## Cu4O3 (I41/amd)
MACE-MPA-0 (machine-learned potential) results
mean atomic volume: 12 Å^3/atom
experimental value: volume = 12.09 Å³/atom (diffraction)

## rock-salt calcium selenide, ε_[111] = +0.5%, uniaxial
optB88-vdW results
E_strain: 0.156 meV atom⁻¹
uniaxial stress σ (positive in tension): 0.376 GPa

## ScZn2SbO6 (R3), +2.4% uniaxial strain along [0001]
GGA-PBEsol results
lowest zone-centre optic mode frequency (negative when imaginary): 92.61 cm⁻¹
direction-averaged optical dielectric constant: 4.719
zero-frequency electronic refractive index (directional average): 2.172
double refraction (n_e − n_o): -0.009

## ordered ZnGeP1.5Sb0.5 (C2)
PBEsol+D3 results
hole conductivity effective mass (directional harmonic mean): 0.141 m₀

## Sr-Pt-Hg compound SrPt2Hg3 (P6/mmm)
GGA-PBEsol results
mean atomic volume: 22 Å^3/atom

## Be2MgSeS2 (Cc), uniaxial strain ∥ [001]: +2.4%, transverse dimensions constant
HSE results
⟨d_NN⟩: 2.186 Å
shortest Mg–X distance (X in the first shell): 2.426 Å
distance from magnesium to the furthest atom in its first coordination sphere: 2.540 Å

## ordered Hf0.5Zr0.5STe (P-3m1)
LDA (VWN) results
mean density of states in a window of roughly ±0.2 eV centred on E_F: 0.330 states/eV per atom

## lithium copper phosphide (Li2CuP) (F-43m)
PET-OMat-S (machine-learned potential) results
mean atomic volume: 12 Å^3/atom
experimental value: Li2CuP (P-3m1): volume = 13.68 Å³/atom (diffraction)

## alpha-quartz germanium dioxide
DFT-LDA results
mean atomic volume: 13 Å^3/atom
experimental value: volume = 13.54 Å³/atom (298 K, diffraction)

## WZ aluminum arsenide
AM05 results
calculated band gap E_g: 1.8 eV
experimental value: AlAs (phase not stated): band gap = 2.22 eV (77 K, indirect, excitonic gap, photoluminescence)

## Na2YBiSe4 (P2/m), on the lattice of Na2AcBiSe4
HSE results
calculated band gap E_g: 2.1 eV

## ordered Sc0.75Ga0.25N (Pmmm)
HSE results
calculated band gap E_g: 1.6 eV

## Pd-Au-In-Sn compound Pd2AuInSn (P3m1)
GGA-PBEsol results
calculated band gap E_g: 0.0 eV

## ordered Ba0.75Ca0.25 (Fm-3m)
WC results
formation energy: 0.0 eV per atom

## Pt7Ni (Fm-3m), +1% biaxial strain in the (001) plane
MEAM (force field) results
lowest zone-centre optic mode frequency (negative when imaginary): 79.89 cm⁻¹

## cesium rubidium beryllium arsenide (Cs2Rb2BeAs2) (R-3m)
r²SCAN results
hole conductivity effective mass (directional harmonic mean): 1.478 m₀
Γ-point frequency of the computational cell's topmost phonon branch: 781.4 cm⁻¹

## SnTiS2Te2 (C2)
PBEsol+DMFT results
long-time d-shell moment in the paramagnet (maximum over sites): 0.000 Bohr magnetons
maximum equal-time d-shell moment: 1.492 Bohr magnetons

## Mn8SeTe7 (P3m1)
r²SCAN+rVV10 results
remark: not the ground state
max. atomic spin moment m_s: 4.623 Bohr magnetons

## sodium ruthenium oxide (NaRuO3) (R-3c)
r²SCAN results
mean atomic volume: 11 Å^3/atom

## ordered Rb2S0.5Se0.5 (R-3m)
PET-OMAD-S (machine-learned potential) results
C44: 8.41 GPa
Poisson's ratio (Hill): 0.315
longitudinal wave velocity of the polycrystalline aggregate: 2.860 km/s
isotropic aggregate V_S: 1.487 km/s
θ_D from elastic constants: 145.2 K

## ScSbO4 (P2_1/c)
PET-MAD-S 1.6+D3(BJ) (machine-learned potential) results
incompressibility: 191 GPa

## InGe2Sb (I-42d)
DFT-LDA results
formation energy: 0.1 eV per atom

## AlGaInYAs4 (Pm)
DFT-LDA results
mean atomic volume: 26 Å^3/atom

## Sr2V2O7 (strontium pyrovanadate) (C2/m)
r²SCAN results
hole conductivity effective mass (directional harmonic mean): 2.932 m₀